DFT results

crystal; space group; lab value; theory; formation energy from the elements [eV per atom]
tetragonal F2Mg; -; formation enthalpy -263.8 kcal/mol (298 K); optB88-vdW; -3.80
CCr2Ge MAX phase; No. 194; -; DFT (PBEsol); -0.16
β-Na2S2; P63/mmc; formation enthalpy -398 kJ/mol, or -1.03 eV/atom (powder, 298.15 K, experimental value quoted from the National Bureau of Standards tables); DFT (LDA); -0.88
L12 LuPt3; No. 221; -; r²SCAN+rVV10, corrected for spin-orbit coupling; -1.09